Simulation summary

Within DFT-LDA, PtTe (R-3m) (+2% biaxial strain in the (0001) plane, other dimensions held) is found to have a density of states N(E) averaged over approximately E_F ± 0.2 eV of 0.497 states/eV per atom and an average Fermi velocity of 7.676 10⁵ m/s.
Within DFT-LDA, Ga2AlN3 (P3m1) is found to have a theoretical minimum vertical band gap of 2.290 eV. As measured, Ga2AlN3 (alloy, P63mc) has a band gap of 4.09 eV (film, photoluminescence peak).
Within DFT-LDA, ordered MoS0.5Se0.25Te1.25 (P3m1) is found to have an atomic volume of 21.8 Å^3/atom.
Within DFT (PBEsol), YAl2InN4 (I-4m2) is found to have an enthalpy of formation of -0.88 eV/atom.
Within DFT (PBEsol), a sheet of VSeTe (+2% uniaxial strain along a shortest lattice vector) is found to have a maximum local spin moment of 1.015 Bohr magnetons.
Within DFT (PBEsol), WPt6Al6 (Cm) (-1% biaxial strain in the (001) plane) is found to have a density of states N(E) averaged over approximately E_F ± 0.4 eV of 0.409 states/eV per atom, an energy difference ΔE with respect to the unstrained lattice of 2.252 meV atom⁻¹ and a half-trace of the in-plane stress tensor (compression negative) of -2.064 GPa.
KYHf2O6 (P4/mmm) (on the lattice of KLaHf2O6) was studied in DFT (PBEsol), where its average nearest-neighbor distance ⟨d_NN⟩ equals 2.194 angstrom and its mean bond length between the Y site and its 12 nearest neighbours equals 2.728 angstrom.
Within DFT (r2SCAN), Ce2GaSb4As (I4mm) is found to have an atomic volume of 24.7 Å^3/atom.
Within DFT (PBE), HfNbO4 (P2_1/m) is found to have an enthalpy of formation of -2.96 eV/atom.
Within hybrid DFT (HSE06), a sheet of ZrSeTe is found to have a theoretical minimum vertical band gap of 1.375 eV.
S (P3121) (+0.8% biaxial strain in the (11-20) plane) was studied in PET-OMat-S+D3(BJ) (machine-learned potential), where its atomic volume equals 23.3 Å^3/atom. Experimentally, unstrained S (Fddd) has a volume of 25.76 Å³/atom (298 K, diffraction).
rutile titanium dioxide was studied in MACE-MPA-0 (machine-learned potential), where its bulk elastic modulus equals 199 GPa. Experiment gives it a bulk modulus of 215 GPa (rutile).
RuMnO4 (Cmmm) was studied in rVV10 (remark: doubtful), where its magnetic moment per atom equals 0.23 Bohr magnetons per atom.
Within DFT (PBEsol), La5Sn3 (P6_3/mcm) (on the lattice of Th5Sn3) (remark: doubtful: the average over energy may be far from the value at the Fermi level itself, and can even change the other way) is found to have a density of states N(E) averaged over approximately E_F ± 0.4 eV of 1.202 states/eV per atom.
Within DFT (r2SCAN), HfTa2NbC4 (R3m) is found to have a D_calc of 12.34 g/cm3, an average nearest-neighbor distance ⟨d_NN⟩ of 2.244 angstrom, a lattice constant a of 3.188 angstrom, a lattice parameter c of 31.25 angstrom and a mean bond length between the Nb site and its 6 nearest neighbours of 2.252 angstrom.
Pb3HfTi2O9 (Cmmm) (at 6 GPa) was studied in DFT (PBEsol), where its theoretical E_g equals 1.99 eV.